DFT results

LaNb2O6 (No. 12), (1 1 0) slab, t_film = 14.7 Å by r2SCAN -> valence band maximum below the vacuum level 3.72 eV
CoAs2O6 (No. 162), (10-11) slab, t_film = 9.1 Å by HSE06 (remark: not the ground state) -> valence band maximum below the vacuum level 8.34 eV
RbKS (No. 62), (1 1 0) slab, t_film = 10.6 Å by r2SCAN -> valence band maximum below the vacuum level 3.12 eV
BaMgO2 (No. 62), (0 0 1) slab, t_film = 12.0 Å by HSE06 -> valence band maximum below the vacuum level 5.70 eV
ordered In0.4Ga0.6As0.6Sb0.4 (No. 44), (1 0 0) slab, t_film = 6.3 Å by LDA -> valence band maximum below the vacuum level 4.90 eV
Ga2NP (No. 26), (1 1 0) slab, t_film = 15.2 Å by HSE06 -> valence band maximum below the vacuum level 5.68 eV
Ba2MgS2I2 (No. 139), (1 0 0) slab, t_film = 9.9 Å by r2SCAN -> valence band maximum below the vacuum level 5.18 eV
YSc2N3 (No. 129), (1 0 0) slab, t_film = 8.2 Å by HSE06 -> valence band maximum below the vacuum level 3.14 eV
MgY2Te4 (No. 12), (0 1 0) slab, t_film = 6.4 Å by SCAN+rVV10 -> valence band maximum below the vacuum level 5.32 eV
ordered Cd0.2Zn0.8Se0.2Te0.8 (No. 44), (1 0 0) slab, t_film = 6.4 Å by BEEF-vdW -> valence band maximum below the vacuum level 5.57 eV
Lu2Ge2O7 (lutetium pyrogermanate) (No. 12), (1 1 0) slab, t_film = 16.1 Å by HSE06 -> valence band maximum below the vacuum level 7.92 eV
AcHO2 (No. 4), (1 0 0) slab, t_film = 17.0 Å by HSE06 -> valence band maximum below the vacuum level 5.30 eV
In3NP2 (No. 36), (1 1 0) slab, t_film = 7.7 Å by N12 -> valence band maximum below the vacuum level 5.12 eV
TlGeSbBr6 (No. 149), (11-20) slab, t_film = 3.6 Å by HSE06 -> valence band maximum below the vacuum level 6.90 eV
BaTiH4 (No. 166), (11-20) slab, t_film = 5.2 Å by HSE12s -> valence band maximum below the vacuum level 1.61 eV
3R-tungsten disulphide, 2D slab, 3-layer by TASK (remark: doubtful) -> valence band maximum below the vacuum level 5.30 eV; vs observed: WS2 (R3m): ionisation energy = 5.74 eV (film, 1 layer)
ordered Mg0.2Hg0.4Zn0.4Se (No. 119), (1 0 0) slab, t_film = 4.2 Å by MS-B86bl -> valence band maximum below the vacuum level 5.50 eV
SrAuP (No. 198), (0 0 1) slab, t_film = 9.8 Å by r²SCAN+D4 -> valence band maximum below the vacuum level 3.77 eV
HfTiSnS6 (No. 8), 2D slab, 3-layer by r2SCAN (remark: doubtful) -> valence band maximum below the vacuum level 6.75 eV
AuAlS2 (No. 84), (1 0 1) slab, t_film = 16.7 Å by PBEsol -> valence band maximum below the vacuum level 6.27 eV
ordered HfPtS1.5Se2.5, Te atom occupying a S lattice site (site 1 of 3) in a sheet, 1 of 9 replaced by HSEsol -> valence band maximum below the vacuum level 6.14 eV
α-gallium(II) bromide (No. 52), (0 0 1) slab, t_film = 10.0 Å by WC -> valence band maximum below the vacuum level 6.43 eV
KAgF6 (No. 166), (11-20) slab, t_film = 11.5 Å by HSEsol -> valence band maximum below the vacuum level 11.40 eV
NaO2Cl (No. 15), (1 0 0) slab, t_film = 5.8 Å by HSE06 -> valence band maximum below the vacuum level 6.23 eV